With r2SCAN+rVV10, we obtain for Co2PdSiO4 (Fmm2) a largest spin moment on one atom of 2.540 μB.

Calculations on tetragonal Ca3Mn2O7 with HSE (remark: not the ground state) yield a largest spin moment on one atom of 2.635 μB.

Calculations on Cu3Nb2S8 (P-3m1) with HSE06+D3(BJ) yield a largest spin moment on one atom of 0.383 μB.

As measured, NiO (rock salt, Fm-3m) has an ordered moment of 2 μB (for Ni). With HSEsol, we obtain for rock salt nickel oxide (ferromagnetically ordered) a largest spin moment on one atom of 1.708 μB.

Calculations on HfZrMoTiO8 (P222) (+1.6% [010] uniaxial strain) with mTASK yield a largest spin moment on one atom of 1.772 μB.

Calculations on K2Pd2CoS4 (Fmmm) (AFM stacking of FM (010) layers) with r²SCAN yield a largest spin moment on one atom of 1.093 μB.

With GGA-PBEsol, we obtain for Mg2CrTaN4 (P2/m) (+1.5% uniaxial strain along [100]) a largest spin moment on one atom of 2.437 μB, an energy relative to the unstrained cell of 2.683 meV/atom and a uniaxial stress, positive in tension of 5.973 GPa.

Calculations on europium hydride chloride (P4/nmm) (uniaxially strained by +1% along [110], zero transverse strain) with MVS yield a largest spin moment on one atom of 6.627 μB.

With HSE, we obtain for BiVSe4 (Pnna) (cell parameters taken from BiTaSe4) a largest spin moment on one atom of 1.707 μB.

With r²SCAN, we obtain for Sr3CoN3 (Cmcm) a largest spin moment on one atom of 1.488 μB.

With GGA-PBEsol, we obtain for PuTl3 (Pm-3m) (remark: doubtful: the result may have an error that comes from the set-up or the analysis) a largest spin moment on one atom of 5.366 μB.

In experiments on unstrained Ca3NiMnO6 (R-3c), the ordered moment is 2.2 μB (for Mn, neutron powder diffraction). Calculations on Ca3NiMnO6 (R-3c) (biaxially strained by -3.6% in the (11-20) plane) with GGA-PBEsol (remark: not the ground state) yield a largest spin moment on one atom of 2.530 μB, an energy relative to the unstrained cell of 28.02 meV/atom and a mean in-plane stress, positive in tension of -11.42 GPa.

Calculations on Sr3MnN3 (P6_3/m) with HSE yield a largest spin moment on one atom of 1.848 μB.

In the lab, LuNiO3 (Pnma) shows an ordered moment of 1.4 μB (for Ni, the larger of two Ni sites' moments, at 2 K, by neutron diffraction, on a powder). With HSE12, we obtain for lutetium nickelate (Pnma) ([010]–[100] shear strain: +4.5%) a largest spin moment on one atom of 1.130 μB.

Calculations on Sr2RuRhO6 (R-3) with r2SCAN+SOC yield a largest spin moment on one atom of 1.836 μB and a largest orbital moment on one atom, in size of 0.020 μB.

With DFT-LDA, we obtain for PbMoF6 (P312) (uniaxially strained by +3% along [0001], zero transverse strain) a largest spin moment on one atom of 1.621 μB.

Calculations on spinel NiIn2O4 (AFM stacking of FM (001) layers) with r²SCAN yield a largest spin moment on one atom of 1.644 μB.

With HSE, we obtain for Sr3RuO6 (C2/m) (-1.5% [100] uniaxial strain) a largest spin moment on one atom of 1.446 μB.

Calculations on K3OsS4 (I4/mmm) with HSE yield a largest spin moment on one atom of 0.853 μB.

Calculations on RuCuF6 (P-31c) with r²SCAN yield a largest spin moment on one atom of 1.440 μB.

Calculations on TiMnAs (P-62m) (120-degree spin ordering) with AM05 yield a largest spin moment on one atom of 1.245 μB and an energy relative to the parallel start of -38.75 meV per Mn atom.

Calculations on Sc3CoPt2 (P4/mmm) (biaxially strained by +0.75% in the (001) plane) with DFT-LDA (remark: doubtful) yield a largest spin moment on one atom of 0.121 μB.

Calculations on V2MoSe6 (P-6m2) (+2% [11-20] uniaxial strain) with HSE yield a largest spin moment on one atom of 1.291 μB.

With GGA-PBEsol, we obtain for MgMn3SeSTe2 (Cm) a largest spin moment on one atom of 4.301 μB.

With HSE, we obtain for Na2ScCrO4 (P2/m) a largest spin moment on one atom of 2.881 μB.

With GGA-PBEsol, we obtain for BaLiNiF6 (C2) a largest spin moment on one atom of 0.763 μB.

With rVV10, we obtain for C10H12Cl2CuN4O2 (P-1) a largest spin moment on one atom of 0.534 μB.

With HSEsol, we obtain for CrRuIrGa (R3m) (+1% [1-100] uniaxial strain) (remark: doubtful: the result may have an error that comes from the set-up or the analysis) a largest spin moment on one atom of 2.655 μB.

With HSE, we obtain for ZrVSi2O7 (C2) (AFM stacking of FM (001) layers) a largest spin moment on one atom of 2.663 μB.

With r2SCAN+D3(BJ), we obtain for nickel gallium sulfide (C2/m) (biaxially strained by -4.5% in the (001) plane) a largest spin moment on one atom of 1.283 μB.

Calculations on BaInVF6 (P312) with optPBE-vdW yield a largest spin moment on one atom of 1.829 μB.

Calculations on NiZrO3 (R-3) with TM yield a largest spin moment on one atom of 1.627 μB.